Simulation summary

NZr (Fm-3m), at the lattice parameters of TiN / SevenNet-0 (machine-learned potential) (remark: without LO-TO splitting) / highest optical phonon frequency at Γ 640 cm-1
ZrSiS (P4/nmm), +2.4% biaxial strain in the (001) plane, other dimensions held / PBE (remark: without LO-TO splitting) / highest optical phonon frequency at Γ 325 cm-1 [observed: unstrained ZrSiS (tetragonal PbFCl-type, P4/nmm): highest zone-centre phonon 347 cm⁻¹ (single crystal, 300 K, Raman spectroscopy)]
NaCl-type SbSn, (001) plane strained biaxially by +1.6% / PBEsol (remark: without LO-TO splitting) / highest optical phonon frequency at Γ 102 cm-1
InNbS2 (P-6m2) / PBEsol (remark: without LO-TO splitting) / highest optical phonon frequency at Γ 437 cm-1
F2Sn (P41212), uniaxial [100] strain of -0.8% / PBE (remark: without LO-TO splitting) / highest optical phonon frequency at Γ 414 cm-1
zincblende OZn, (111) biaxial strain, ε∥ = -1.5%, ε⊥ = 0 / LDA+U (remark: without LO-TO splitting) / highest optical phonon frequency at Γ 453 cm-1 [observed: unstrained OZn (P63mc): highest zone-centre phonon 551.7 cm⁻¹ (single crystal, 10 K, inelastic neutron scattering)]
Ge9Si (I-4m2), +0.75% shear strain between [100] and [001] / GFN1-xTB (tight binding) (remark: without LO-TO splitting) / highest optical phonon frequency at Γ 312 cm-1
Co7Rh (C2/m) / PET-OMat-S (machine-learned potential) (remark: without LO-TO splitting) / highest optical phonon frequency at Γ 256 cm-1
SrRh2 (Fd-3m) / PBEsol (remark: without LO-TO splitting) / highest optical phonon frequency at Γ 226 cm-1
GaN2Sc (R-3m) / PBEsol (remark: without LO-TO splitting) / highest optical phonon frequency at Γ 639 cm-1
BN, two-dimensional structure, biaxially strained in plane by +2.4% / PBE (remark: without LO-TO splitting) / highest optical phonon frequency at Γ 1214 cm-1
BeNi (Pm-3m) / PET-MAD-S 1.6 (machine-learned potential) (remark: without LO-TO splitting) / highest optical phonon frequency at Γ 496 cm-1
Fe3Al (Fm-3m) / PBE (remark: without LO-TO splitting) / highest optical phonon frequency at Γ 351 cm-1
HfZrS2Se2, sheet, -1% biaxial strain in its plane / PBE (remark: without LO-TO splitting) / highest optical phonon frequency at Γ 307 cm-1
HfW2MoN4 (P3m1) / PET-MAD-S 1.6 (machine-learned potential) (remark: without LO-TO splitting) / highest optical phonon frequency at Γ 585 cm-1
Ru2TaTi (Fm-3m) / MACE-MPA-0 (machine-learned potential) (remark: without LO-TO splitting) / highest optical phonon frequency at Γ 228 cm-1